Calculated properties

With DFT-HSE06, we obtain for CdZn₃Te₄ [P4̄3m, no. 215] an E_f of -0.60 eV/atom.
Calculations on the (112) surface of In2SbAs [P-4m2] with DFT-r2SCAN yield an ionization energy of 4.86 eV.
Calculations on Y5Te7 [C2/m] with r2SCAN+rVV10, with independent particles yield an Im(ñ) of the film at 193 nm of 2.00, a film refractive index at 193 nm of 1.70 and a thickness for OD 3 at 193 nm of 54 nm.
Calculations on Li2CdGeTe4 [I-42m] (temperature: 300, mass of: Li, mass: 108.0) with Boltzmann equation in the hybrid HSE06, with Li's mass set to 108 yield a relative coherence contribution to the lattice thermal conductivity at 300 K (BTE, HSE06, mass of one element modified) of 3.82 %, a relative contribution of four-phonon processes to the scattering of heat-carrying modes at 300 K, from the HSE06 Boltzmann transport equation with the atomic mass of one element modified of 15.8 %, a phonon mean free path at 50% cumulative lattice thermal conductivity at 300 K (BTE, HSE06, one element's mass changed) of 56.1 nm, an a-axis lattice thermal conductivity at 300 K (BTE, HSE06, atomic mass of one element modified) of 2.37 W/(m K), a κ_L along b at 300 K (BTE, HSE06, one element's mass modified) of 2.37 W/(m K) and a c-axis lattice thermal conductivity κ_l at T = 300 K from Boltzmann transport with the HSE06 hybrid functional and a modified mass for one element of 1.36 W/(m K).
With DFT-r2SCAN, we obtain for Cd2UO5 [C2/c] a net spin moment of 0.00 μB per atom.
With r2SCAN+rVV10, we obtain for the (010) surface of ZrPt [Cmcm] a specific surface energy of 1.99 J m-2.
With DFT-r2SCAN, we obtain for Lu3Au3Sb4 [I-43d] a shear modulus of 41 GPa and a Young's modulus (Y) of 108 GPa.
Calculations on the LiAsF₆·3H₂O(112̄1) surface [P6₃mc, no. 186] with r2SCAN+rVV10 yield a specific surface energy of 0.27 J m-2.
With optB86b-vdW, we obtain for AlGeSe3 [P-31m] a D_calc of 4.73 g cm⁻³ and an energy relative to competing phases of 8 meV atom⁻¹.
Calculations on Li₂BaPt [R3m, no. 160] with DFT-r2SCAN yield a degree of current spin polarization (negative when minority-spin dominated) of 0.00 %, a minimum plasma energy ħω_p over all directions of 2.03 eV, a maximum directional plasma frequency ω_p,max of 2.07 eV, a ρλ product of 47.7 10⁻¹⁶ Ω m², a ρ_0λ along the optimal transport axis of 45.7 10⁻¹⁶ Ω m² and a ρλ along the worst axis of 52.2 10⁻¹⁶ Ω m².
Calculations on CsGdCdSe₃ [Cmcm, no. 63] (gap: own, wavelength: 193, period: 100, width: 30, height: 150) with r2SCAN, with independent particles yield a film refractive index at 193 nm of 1.94 and an Im(ñ) of the film at 193 nm of 1.58.
With DFT-r2SCAN, we obtain for MgSnN₂ [Pna2₁, no. 33] an ε(0) of 9.6.
With r2SCAN+rVV10, we obtain for Sc2SiS [R-3m] a volume of 19.0 Å³ per atom.
With DFT-r2SCAN, we obtain for Ca₂GeO₄ [P2₁/c, no. 14] a bulk elastic modulus of 101 GPa.
Calculations on Sb₃AsTe₂ [C2/c, no. 15] with r2SCAN+rVV10, from the optical spectrum yield a Drude plasma energy ħω_p of 8.26 eV.
With DFT-HSE06, we obtain for InAlN₂ [Pmc2₁, no. 26] a calculated E_g of 2.56 eV. In the lab, Al0.5In0.5N (alloy, wurtzite, P63mc) shows an optical gap of 2.56 eV (film, sputtered on sapphire, degenerate n-type 10^20-10^21 cm-3, Burstein-Moss shifted).
Calculations on double perovskite Sr₂CuTeO₆ with r2SCAN+U (remark: without scattering by spins) yield a κ_L along a at 300 K (BTE, r2SCAN+U) of 3.10 W/(m K), a lattice contribution to the thermal conductivity along b at 300 K (Peierls–Boltzmann equation, r2SCAN with a Hubbard U correction) of 3.10 W/(m K), a r²SCAN+U Boltzmann transport lattice thermal conductivity κ_lat along [001] at 300 K of 2.44 W/(m K), a largest eigenvalue of κ_lat (r2SCAN+U, phonon BTE, T = 300 K) of 3.10 W/(m K) and an average lattice thermal conductivity of the isotopically pure crystal at 300 K (BTE, r2SCAN+U) of 2.89 W/(m K).
Calculations on MnIn₂F₆ [P1̄, no. 2] with r2SCANh yield an E_f of -2.69 eV/atom.
Calculations on Al2SbP [I-42d] with strained cells' stresses (r2SCAN+rVV10) yield an AMSET input longitudinal modulus of 127 GPa.
With DFT-r2SCAN, we obtain for Bi2Ga4O9 [Pbam] a calculated E_g of 3.41 eV. As measured, it has a band gap of 2.75 eV (powder).
With DFT-r2SCAN, we obtain for Cs₃Ag₇ [Cmmm, no. 65] a net spin moment of 0.00 μB per atom.
With r2SCAN+rVV10, we obtain for Cs₂ZnZrSe₄ [Fddd, no. 70] a phononic thermal conductivity κ_ph parallel to the crystallographic a axis at 300 K from the BTE at the r2SCAN level of 1.40 W/(m K), a component of the lattice thermal conductivity tensor along b at 300 K (DFT-r2SCAN, BTE) of 0.42 W/(m K), a lattice contribution to the c-axis thermal conductivity at 300 K from Boltzmann transport theory at the r2SCAN level of 0.26 W/(m K), a cutoff MFP giving half of the total lattice thermal conductivity at 300 K by the BTE with the r2SCAN meta-GGA of 4.6 nm, an average lattice thermal conductivity κ_L at 300 K without isotope scattering (Boltzmann transport equation, r2SCAN) of 0.70 W/(m K) and a four-phonon contribution to the total scattering rate of heat-carrying phonons at 300 K (BTE, r2SCAN) of 15.0 %.
With DD-RSH-CAM, we obtain for Ca₃BN₃ [P4/mmm, no. 123] a calculated E_g of 1.76 eV.
With Boltzmann equation in PBEsol, we obtain for Li₄NpO₅ [I4/m, no. 87] (temperature: 300) (remark: without scattering by spins) an average lattice thermal conductivity at 300 K from the Boltzmann transport equation (PBEsol) of 3.79 W/(m K), a lowest directional κ_L at 300 K from the PBEsol phonon Boltzmann transport equation of 3.63 W/(m K) and a ratio of highest to lowest directional lattice thermal conductivity at 300 K from the Boltzmann transport equation with PBEsol of 1.14.